formula & symmetry & system & theory & mean atomic volume [Å³ per atom] & expt. \\
\hline
Ga2SeS & No. 160 & - & PBE+D3(BJ) & 22.8 & - \\
Ga7AlN8 & Cm & - & GFN1-xTB (tight binding) & 12.9 & - \\
NdFe6Te8 & No. 148 & - & DFT (PBE) & 22.6 & - \\
Ba2PbTiO6 & No. 225 & at 5 GPa & PET-OMat-S+D3(BJ) (machine-learned potential) & 13.9 & - \\
AgLi3H8N4 & No. 82 & - & DFT (PBEsol) & 8.2 & - \\
Rb2Sn2O5 & No. 123 & -1.2% uniaxial strain along [100] & DFT (PBEsol) & 16.5 & - \\
A15 V3Si & - & -3% biaxial strain in the (111) plane & AM05 & 12.2 & unstrained V3Si (Pm-3n): volume 13.15 Å³/atom (diffraction) \\
TiTaNiAl9 & No. 42 & - & DFT (PBE) & 15.6 & - \\
NiSb & No. 194 & started as wurtzite & PET-OMat-S (machine-learned potential) & 21.2 & - \\
ZrGe2O6 & C222 & - & rigid-ion Morse (force field) & 20.2 & - \\
geikielite (MgTiO3) & - & at 2.5 GPa & DFT (PBEsol) & 10.1 & MgTiO3 (R-3) at ambient pressure: volume 10.25 Å³/atom (diffraction) \\
Pb2BiTaO6 & P4/mmm & at 3 GPa & r2SCAN meta-GGA & 14.9 & - \\
ScGaBiAlO6 & No. 146 & - & DFT (PBE) & 11.3 & - \\
ScZnInO4 & R3m & - & DFT (PBE) & 13.2 & - \\
MnFeNi6 & Cmmm & - & MACE-MPA-0 (machine-learned potential) & 11.3 & - \\
MoRu & P-6m2 & - & DFT (PBE) & 14.8 & - \\